| formula | space group | case | functional | remark | result | observed |
|---|---|---|---|---|---|---|
| monoclinic PtNiAl2 | P2_1 | - | DFT-PBE | - | volume 14 Å³ per atom | - |
| monoclinic B6P5As | Cm | - | GFN1-xTB (tight binding) | - | elastic Debye temperature 900.4 K | - |
| cubic ordered Al0.75In0.25N | Pm-3m | under an applied pressure of 9 GPa | DFT (LDA) | - | mean electron mass 0.37 electron masses | - |
| scheelite-type YCrO4 | - | biaxially strained by +2% in the (001) plane | DFT-PBE | - | volume 12 Å³ per atom | unstrained YCrO4 (I41/amd): volume = 13.17 Å³/atom (diffraction) |
| orthorhombic MgPb2S2Se | Imm2 | biaxially strained by -4.5% in the (001) plane | DFT-PBEsol | - | energy relative to the unstrained cell 37.22 meV/atom; mean in-plane stress, positive in tension -5.775 GPa | - |
| cubic double perovskite Rb2KBiF6 | - | - | DFT (r2SCAN) | - | calculated band gap 5.3 eV | - |
| wurtzite ZnSe | P6_3mc | - | DFT-PBE | - | calculated smallest direct gap 1.526 eV | band gap = 2.8 eV (wurtzite) |
| NbMoCSi | Pmm2 | - | DFT (LDA) | - | volume 13 Å³ per atom | - |
| cubic La4BiSb3 | Pm-3m | under uniaxial strain of -0.75% in the [001] direction | DFT (r2SCAN) | - | volume 36 Å³ per atom | - |
| orthorhombic BaPbSn2O6 | Amm2 | - | DFT-PBE | doubtful: it includes the strain energy of another functional's geometry | energy of formation -1.7 eV per atom | - |
| NaH2AlCO5 | Imma | -1% uniaxial strain along [001] | DFT-PBEsol | doubtful | mean electron mass 1.65 electron masses | - |
| ordered ReSe1.5S0.5 | - | isolated sheet, ε_biax = +1.5% in plane | hybrid DFT (HSE06) | doubtful | ionization potential 5.9 eV | - |
| rhombohedral MnNiTi2O6 | R3 | - | HSEsol | - | calculated band gap 2.6 eV | - |
| L10 FePd | - | alternating spin-up and spin-down (100) planes | r²SCAN+rVV10 | doubtful: it includes the strain energy of another functional's geometry | energy relative to the ferromagnetic start 128.5 meV per Fe atom | - |
| rhombohedral PtNi3Ga4 | R3 | biaxially strained by +1% in the (0001) plane | DFT-PBE | - | strain normal to the (0001) plane -0.997 % | - |
| hexagonal SrAuAs | P6_3/mmc | biaxially strained by -3% in the (10-10) plane | DFT (r2SCAN) | doubtful: the k-mesh, or the interpolation on it, may be too coarse; without LO-TO splitting | top optical phonon 173 cm⁻¹ | - |
| monoclinic ordered Sn0.2Si0.8C | Cm | +1% [010] uniaxial strain, lateral dimensions fixed | DFT-PBEsol | - | mean distance to the nearest neighbour 1.908 Å; shortest distance from C to its first shell of neighbours 1.858 Å; longest distance from C to its first shell of neighbours 2.157 Å | - |
| monoclinic Al3As2Sb | Pm | - | MACE-MPA-0+D3(BJ) (machine-learned potential) | without LO-TO splitting | top optical phonon 353 cm⁻¹ | - |
| orthorhombic CaTiO2Cl2 | Pmm2 | - | PBE+D3(BJ) | - | energy of formation -2.6 eV per atom | - |
| PbZrN2 | P4/nmm | - | CHGNet 0.3.0 (machine-learned potential) | - | volume 17 Å³ per atom | - |
| MnRh2Ti | Fm-3m | - | PET-OMat-S (machine-learned potential) | - | volume 14 Å³ per atom | - |
| Pb2MgSe2Te | P-3m1 | - | vdW-DF-C09 | - | lowest optical phonon at the zone centre (negative if imaginary) 53.37 cm⁻¹ | - |
| tetragonal KFe2As2 | I4/mmm | - | DFT-PBE | - | density of states within about 0.2 eV of the Fermi level 0.804 states/eV per atom; spin polarisation near the Fermi level -61.71 %; largest spin moment on one atom 0.979 μB | - |
| rhombohedral ordered Sn0.25Ge0.75 | R3m | under uniaxial strain of -0.5% in the [11-20] direction | DFT-PBEsol | - | calculated band gap 0.0 eV | - |
| orthorhombic NaY2CuS4 | Cmcm | under uniaxial strain of +1.5% in the [001] direction | DFT-PBEsol | - | longest distance from Y to its first shell of neighbours 2.766 Å; mean transverse strain -0.436 % | - |
| monoclinic TaNb2W3C5 | Cm | biaxially strained by -1% in the (010) plane | DFT-PBEsol | - | density of states within about 0.4 eV of the Fermi level 0.383 states/eV per atom; energy relative to the unstrained cell 4.635 meV/atom; mean in-plane stress, positive in tension -6.008 GPa | - |
| rhombohedral KCrSe2 | R3m | - | DFT (LDA) | - | largest spin moment on one atom 2.782 μB | - |
| Hf2VC3 | P21/m | - | DFT (r2SCAN) | - | energy of formation -0.9 eV per atom | - |
| trigonal SnSTe | P3m1 | under uniaxial strain of +2% in the [0001] direction | r²SCAN+D3(BJ) | - | mean transverse strain -0.217 % | - |
| wurtzite Si0.5Ge0.5 | P6_3mc | - | GW (G₀W₀@PBE) | - | calculated band gap 0.8 eV | Si0.5Ge0.5 (alloy, amorphous): optical gap = 1.45 eV (film, hydrogenated a-Si,Ge:H, about 50 at.% Ge, glow discharge, Tauc plot) |
| tetragonal Ba2SnRuO6 | P4/mmm | - | r²SCAN+rVV10 | - | net moment 0.2 μB per atom | - |
| BaSrBi | I4/mmm | +1% biaxial strain in the (001) plane | DFT-PBEsol | - | energy relative to the unstrained cell 0.743 meV/atom; mean in-plane stress, positive in tension 0.319 GPa | - |